compound  symmetry  system  lab value  method  result
NbOF  Pnma  -  -  r²SCAN  mass density 5.60 g/cm³; ΔE vs. competing phases 271 meV/atom; atomization energy per atom 5.96 eV atom⁻¹
La$_{2}$AlSe$_{5}$  C2/m  -  -  r2SCAN+rVV10  E$_{form}$ -1.81 eV atom⁻¹
Fe$_{3}$CoAl$_{4}$  P4/mmm  double counting: fixed, bands: pbesol, kelvin: 600  -  PBEsol+DMFT at 600 K with a fixed double counting  share of the density of states projected onto magnetic ions at the poorer gap edge in dynamical mean-field theory (0 if there is no gap or a wide band sets it) 0.00 %
ScTiCN  P4/mmm  -  -  r²SCAN  cell volume per atom 10.8 A^3/atom
MnF3  P6/m  -  MnF3 (monoclinic, C2/c): ordered moment 4 μB (for Mn, 4.2 K)  r2SCAN+U+rVV10  maximum atomic magnetic moment μ$_{max}$ 3.30 μ_B; μ_0M_s 0.75 T; ferromagnetic stabilization energy relative to the lowest competing magnetic order 13 meV per magnetic atom
TbPtIn  P-62m  (30-32) surface  -  r²SCAN  surface energy per unit area 1.22 J m-2
GaB  Im-3  -  -  r²SCAN  magnetic moment 0.00 Bohr magnetons per atom
Na$_{3}$Os$_{5}$Pb$_{2}$  P$\bar{3}$m1  -  -  r²SCAN  E$_{form}$ 0.85 eV atom⁻¹
B3 BeS  -  -  density 2.36 g/cm³ (cubic, 298 K), cohesive energy 824 kJ/mol (heats of formation)  r²SCAN  mass density 2.36 g/cm³; atomization energy per atom 4.60 eV atom⁻¹
spinel CoCr2O4  Fd-3m  -  net moment 0.0114 μB/atom (the net moment of a conical spiral, on a single crystal)  r2SCAN+U  magnetic moment 0.43 Bohr magnetons per atom
AlPO4  P-6m2  -  AlPO4 (P3221): electronic permittivity 2.32 (in the basal plane, optical value quoted from Weber's handbook)  r²SCAN  r2SCAN-calculated ε$_{inf}$ 2.58
CaTcO3  Pnma  -  -  r²SCAN  mass density 5.33 g/cm³; ΔE vs. competing phases -55 meV/atom; atomization energy per atom 5.80 eV atom⁻¹
Ni$_{6}$Ir  C2/c  -  -  r²SCAN  cell volume per atom 11.2 A^3/atom
GaSnSb  P63/mmc  -  -  r2SCAN+rVV10  E$_{form}$ -0.06 eV atom⁻¹
Zn$_{2}$GeN$_{2}$  Pc  -  -  r²SCAN  E$_{form}$ -0.22 eV atom⁻¹
NiZr$_{2}$O$_{5}$  P2$_{1}$/c  -  -  r2SCAN+U  mass density 5.85 g/cm³; ΔE vs. competing phases 69 meV/atom
Li$_{6}$Nb$_{4}$Mn$_{5}$H$_{30}$  C2/m  -  -  r²SCAN  cell volume per atom 6.7 A^3/atom
Zr$_{2}$FeZn  Fm$\bar{3}$m  -  -  r²SCAN  cell volume per atom 17.7 A^3/atom
Hf$_{3}$Si$_{5}$  P$\bar{6}$m2  -  -  r²SCAN  mass density 7.76 g/cm³; ΔE vs. competing phases 298 meV/atom; atomization energy per atom 5.65 eV atom⁻¹; Fermi-level density of states 0.60 per eV per atom
Fe$_{3}$Ge  Pm$\bar{3}$m  double counting: fixed, bands: r2scan, kelvin: 600  -  r2SCAN+DMFT at 600 K with a fixed double counting  share of the density of states projected onto magnetic ions at the poorer gap edge in dynamical mean-field theory (0 if there is no gap or a wide band sets it) 0.00 %
TiV$_{2}$N$_{3}$(130) surface  Immm  -  -  r²SCAN  vacuum work function 3.20 eV
Re$_{2}$Mn$_{2}$C  P$\bar{3}$m1  -  -  r²SCAN  magnetic moment 0.00 Bohr magnetons per atom
Cu$_{5}$FeSc$_{6}$O$_{13}$  P$\bar{6}$m2  -  -  HSE  E$_{form}$ -2.57 eV atom⁻¹
GeSiO$_{4}$(021) surface  P2/c  -  -  r²SCAN  surface energy per unit area 1.31 J m-2